Calculated properties

ordered In0.5Ga0.5N in P-4m2, -2% (001) biaxial strain | DFT-PBEsol | theoretical E_g (direct) 0.297 eV [measured: In0.5Ga0.5N (alloy, wurtzite, P63mc): band gap = 1.75 eV (film, 295 K, optical absorption)]
tungsten ditelluride in R3m | PBE0+SOC | theoretical E_g (direct) 1.600 eV
Al3GaSb4 in P-43m, at 6 GPa | LDA (VWN) | theoretical E_g (direct) 0.676 eV
RbBSe3 in P21/c, -0.8% (100) biaxial strain | DFT-PBE | theoretical E_g (direct) 1.665 eV
ZrAl2BaO6 in P4/mmm, under 10 GPa pressure | HSE06@PBE | theoretical E_g (direct) 4.116 eV
BiKO2 in R-3m, fixed RbBiO2 cell | HSE06+D3(BJ)-ATM | theoretical E_g (direct) 2.821 eV
AlBAs2 in P3m1, on the lattice of GaBAs2 | HSE03 | theoretical E_g (direct) 0.700 eV
Ta3Al3N8 in P-6, under 15 GPa pressure | DFT (LDA) | theoretical E_g (direct) 1.516 eV
MoZrO5 in Pm, -2% (010) biaxial strain | PBE0@PBE | theoretical E_g (direct) 3.049 eV
CuAuCs2O2 in C2/m | PBE+U+D4 | theoretical E_g (direct) 1.689 eV
zinc silicon nitride in R3m, +2.4% (0001) biaxial strain | GW (G0W0@PBE) | theoretical E_g (direct) 1.664 eV
strontiofluorite (strontium fluoride) | GW (G0W0@PBE) | theoretical E_g (direct) 10.40 eV
magnesium titanate in R3m | DFT-PBEsol (remark: doubtful) | theoretical E_g (direct) 3.174 eV [measured: MgTiO3 (R-3): band gap = 3.7 eV (298 K)]
polar orthorhombic hafnia in Pca21, under uniaxial strain of +2% in the [100] direction, other dimensions fixed | HSE06@PBE | theoretical E_g (direct) 6.517 eV [measured: unstrained HfO2 (phase not stated): smallest direct gap = 5.9 eV]
CsSrF3 in Pm-3m | DFT-PBE | theoretical E_g (direct) 6.664 eV
AlGaBN3 in P3m1 | HSE06@PBE | theoretical E_g (direct) 4.316 eV